DFT results

Crystal & Space group & Case & Theory & Remark & Volume [Å³/atom] & measured \\
\hline
YAlN$_{2}$ & No. 160 & - & LAK & - & 14 & - \\
SnGeSSe$_{3}$ & No. 156 & - & revPBE+D3(BJ) & doubtful: it relaxed to a cell whose proportions differ from the given one's by over 8% & 23 & - \\
4H-silicon & No. 194 & - & PBE & - & 20 & Si (Fd-3m): volume 20.02 Å³/atom (300 K, diffraction) \\
SnPb$_{2}$SiGe$_{4}$ & No. 38 & - & r2SCAN & - & 28 & - \\
Rb$_{4}$GaVF$_{12}$ & No. 164 & +1.5% uniaxial deformation along [0001] & PBEsol & - & 17 & - \\
Na3V6N11 & P4bm & -2% uniaxial strain along [100] & PET-OMat-S (machine-learned potential) & - & 14 & - \\
lutetium tantalate & No. 115 & - & MACE-MPA-0 (machine-learned potential) & - & 11 & LuTaO4 (P2/c): volume 11.92 Å³/atom (diffraction) \\
PtFeNi$_{6}$ & No. 225 & (001) plane strained biaxially by +1.5% & EAM (force field) & - & 11 & - \\
InGaAl2O6 & R3 & -2% uniaxial strain along [0001] & PET-OMAD-S (machine-learned potential) & - & 10 & - \\
Cs2TaNbS6 & Fm-3m & - & PET-MAD-S 1.6+D3(BJ) (machine-learned potential) & - & 23 & - \\
chalcopyrite magnesium germanium arsenide & - & - & MS2 & - & 25 & - \\
GeSc$_{2}$Se$_{2}$Te$_{2}$ & No. 119 & - & LDA & - & 25 & - \\